Simulation summary

As2 Nb1 Si2 Ti1 [P4mm] / PET-OMAD-S (machine-learned potential) / B_0: 138 GPa
As1 La2 Mg2 Sb2 [I4/mmm] / r²SCAN / B_0: 54 GPa
Mg4STe3 [R3m] / GGA-PBEsol / B_0: 40 GPa
Sb1 Sc1 Se3 [P21/m] / rVV10 / B_0: 34 GPa
In4AlSb5 [Cm] / PET-OMat-S (machine-learned potential) / B_0: 40 GPa
PtCu2Al3 [P4/mmm] / SevenNet-0 (machine-learned potential) / B_0: 142 GPa
C2 Ga1 In1 O2 Y2 [P3m1] / GGA-PBEsol / B_0: 145 GPa
Ag1 Ni1 Si2 Zr1 [I-4m2] / GGA-PBEsol / B_0: 161 GPa
MnFe5Ni [R3m] / MACE-MPA-0 (machine-learned potential) / B_0: 115 GPa
Ir2 Mg2 Ti1 Zn2 Zr1 [P-4m2] / r²SCAN / B_0: 142 GPa
Ga1 Ir1 Ta1 Tc1 [P42/mmc] / PET-OMAD-S (machine-learned potential) / B_0: 248 GPa
MnCo2Ga3 [P4/mmm] / r²SCAN / B_0: 150 GPa
Nb3 O6 Pb1 [P6322] / MACE-MPA-0 (machine-learned potential) / B_0: 131 GPa
Cu5 Ga1 [Cmmm] / GGA-PBEsol / B_0: 157 GPa
ordered Sn0.5Ge0.5Se [P4/mmm] / GGA-PBEsol / B_0: 60 GPa
Cl1 Fe1 O1 [P2/c] / rVV10 / B_0: 45 GPa; vs expt.: Cl1 Fe1 O1 (Cl1 Fe1 O1 type, Pmmn): bulk modulus 45 GPa (6 K, XRD equation of state)